First-principles data

| Crystal | Space group | Method | Remark | Result | measured |
|---|---|---|---|---|---|
| Cs$_{2}$CO$_{3}$ | #14 | B3LYP | it relaxed far from the starting structure | a-axis length 6.282 Å; cell parameter along the b axis 10.654 Å; unit cell dimension c 8.302 Å; β angle 92.46 degrees | - |
| SnTi$_{2}$C MAX phase | #194 | revPBE+D3 | - | a-axis length 3.114 Å; unit cell dimension c 13.551 Å | a = 3.163, c = 13.679 Å (211 MAX phase) |
| Bi$_{4}$Pb$_{7}$Se$_{13}$ | #12 | vdW-DF-cx | - | a-axis length 14.049 Å; cell parameter along the b axis 4.217 Å; unit cell dimension c 23.506 Å; β angle 96.80 degrees | a = 13.991, b = 4.262, c = 23.432 Å (300 K, on the paper's own axes) |
| AgGdGe | #189 | vdW-DF3-opt2 | - | a-axis length 7.166 Å; unit cell dimension c 4.223 Å | a = 7.154, c = 4.237 Å (single crystal, single-crystal X-ray diffraction) |
| Cu$_{4}$KAsS$_{4}$ | #4 | SCAN | - | a-axis length 6.461 Å; cell parameter along the b axis 6.362 Å; unit cell dimension c 9.562 Å; β angle 102.89 degrees | - |
| Cr$_{2}$S$_{3}$O$_{12}$ | #148 | HSE06+D3 | D3 may have made this false | a-axis length 8.109 Å; unit cell dimension c 21.874 Å | a = 8.132, c = 21.943 Å (hexagonal) |
| NaCl-type BaSe | - | GGA-PBEsol | - | a-axis length 6.551 Å | a = 6.6 Å |
| chalcopyrite-type SnZnSb$_{2}$ | - | r²SCAN+D3 | - | a-axis length 6.276 Å; unit cell dimension c 12.591 Å | a = 6.273, c = 12.546 Å (chalcopyrite, 298 K) |